DFT results

Task: estimate the HSE06+D3(BJ) result for Te4Bi3AsSe2 in Cm.
Answer: cell volume per atom 29.2 Å³ per atom

Q: What does r2SCAN+D3(BJ)+SOC give for InGa2BAs4 in R3m (-2.4% biaxial strain in the (0001) plane) (remark: doubtful: so small a gap may close between the k-points)?
A: The theoretical E_g is 0.07 eV.

Q: What does N12 give for In2Al5Sb4As3 in R3m (at 3 GPa)?
A: The theoretical lowest direct bandgap is 0.553 eV.

Task: estimate the HSE06 result for HgMg5S4Te2 in R3.
Answer: E_f -1.14 eV/atom

Task: estimate the MACE-MPA-0 (machine-learned potential) result for NbMoN in P31m.
Answer: bulk modulus K 257 GPa

Task: estimate the HSE06 result for aluminium tetraoxycarbide (Al4CO4) in Cmc21.
Answer: length of lattice vector a 5.733 Å, lattice parameter b 8.552 Å, unit cell dimension c 9.097 Å, density ρ 2.739 g/cm^3, mean nearest-neighbour distance 1.799 Å and mean interatomic distance between oxygen and its 3 nearest neighbouring atoms 1.808 Å
When it is measured, a = 5.76, b = 8.537, c = 9.121 Å (diffraction, on the paper's own axes).

Q: What does GFN1-xTB (tight binding) give for Ti3N in P6322?
A: The G_VRH is 67.38 GPa, the Young's modulus E in the Hill approximation is 180.1 GPa, the elastic stiffness c11 is 268.5 GPa, the elastic stiffness c12 is 143.1 GPa, the elastic stiffness c13 is 135.7 GPa and the elastic stiffness c33 is 284.3 GPa.

Q: What does PBEsol give for InGaAlP3 in P63mc (remark: without LO-TO splitting)?
A: The highest phonon wavenumber at q = 0 (without LO–TO splitting) is 445 cm^-1.

Task: estimate the HSE06 result for Ca2MgSe3 in P-3m1.
Answer: theoretical E_g 3.18 eV

Task: estimate the r2SCAN result for Ga3AsBi2 in I-4m2 (on the lattice of Ga3AsSb2).
Answer: mean nearest-neighbour distance 2.564 Å and mean distance between the bismuth site and the 4 closest atoms 2.648 Å

Task: estimate the r2SCAN result for In4AlSbP4 in Imm2.
Answer: mean interatomic distance between phosphorus and its 4 nearest neighbouring atoms 2.545 Å

Q: What does CHGNet 0.3.0 (machine-learned potential) give for Ba6InGaO10 in I-42m?
A: The wavenumber of the lowest-lying optical phonon at the Brillouin zone centre (negative if imaginary) is -71.63 cm^-1.

Q: What does r2SCAN give for rhombohedral BaBiO3 in R-3 (+2.25% biaxial strain in the (11-20) plane, other dimensions held)?
A: The direction-averaged in-plane stress σ_ip (positive for tension) is 5.168 GPa.

Task: estimate the PBEsol result for TiRuCoP2 in I-4m2.
Answer: cell volume per atom 12.8 Å³ per atom

Q: What does HISS give for plumbic oxide (PbO2) in Pnnm (at 3 GPa) (remark: doubtful)?
A: The theoretical lowest direct bandgap is 1.735 eV.

Task: estimate the r2SCAN result for Ga2AlN2P in Imm2.
Answer: theoretical E_g 0.55 eV

Task: estimate the WC result for RbSrAs in P4/nmm.
Answer: directionally averaged hole effective mass (harmonic mean) 0.854 m_0

Task: estimate the HSE06 result for Ti3ReNi2 in P4/mmm (-3% uniaxial strain along [100]).
Answer: wavenumber of the lowest-lying optical phonon at the Brillouin zone centre (negative if imaginary) 98.27 cm^-1

Task: estimate the r2SCAN result for Ba2ScBiO6 in Fm-3m.
Answer: length of lattice vector a 8.383 Å, density ρ 7.042 g/cm^3 and mean nearest-neighbour distance 2.269 Å

Q: What does r2SCAN give for CaAu2In in P4/mmm (remark: without LO-TO splitting)?
A: The highest phonon wavenumber at q = 0 (without LO–TO splitting) is 195 cm^-1.

Task: estimate the PET-MAD-S 1.6 (machine-learned potential) result for Fr2PbCl4 in I4/mmm.
Answer: E_f -1.90 eV/atom

Task: estimate the PBEsol result for SnO2 in Pbca (remark: doubtful).
Answer: ε_s 11.3
In experiments on SnO2 (P42/mnm), the static permittivity is 9 (ceramic).

Q: What does PBE0-1/3 give for Mg2CdZnO4 in I-42m (+0.8% biaxial strain in the (001) plane)?
A: The theoretical E_g is 4.45 eV.

Task: estimate the r2SCAN result for InGa3P2Sb2 in P3m1 (+1.5% biaxial strain in the (0001) plane).
Answer: ε_zz (z normal to the (0001) plane) -0.567 %

Q: What does PBEsol give for PdCuGa2 in P4/mmm?
A: The N(E) within ~0.2 eV of E_F is 0.223 states/eV per atom, the average v_F is 11.00 10⁵ m/s, the G_VRH is 21.59 GPa, the Young's modulus E in the Hill approximation is 61.59 GPa, the elastic stiffness c11 is 184.3 GPa and the elastic stiffness c12 is 92.98 GPa.

Q: What does SOGGA give for TiRu2RhAl2 in P4mm?
A: The E_f is -0.81 eV/atom.

Task: estimate the r2SCAN result for BeZn3S2Se2 in Pm.
Answer: cell volume per atom 19.8 Å³ per atom

Q: What does SevenNet-0 (machine-learned potential) give for YAl2Ge2 in P-3m1 (remark: without LO-TO splitting)?
A: The highest phonon wavenumber at q = 0 (without LO–TO splitting) is 252 cm^-1.

Q: What does PBEsol give for NbIr2 in I4/mmm (remark: without LO-TO splitting)?
A: The highest phonon wavenumber at q = 0 (without LO–TO splitting) is 188 cm^-1.

Task: estimate the PBEsol result for CuPO2 in I-42d (remark: without LO-TO splitting).
Answer: highest phonon wavenumber at q = 0 (without LO–TO splitting) 401 cm^-1

Task: estimate the HISS result for ScHf2Pt3 in P4/mmm (remark: without LO-TO splitting).
Answer: highest phonon wavenumber at q = 0 (without LO–TO splitting) 226 cm^-1

Task: estimate the PBEsol+DMFT result for Ba2TaMnO6 in Fm-3m (remark: not the ground state).
Answer: largest paramagnetic-state d-shell local moment at long times 3.890 Bohr magnetons and maximum short-time (τ = 0) d-shell moment 3.968 Bohr magnetons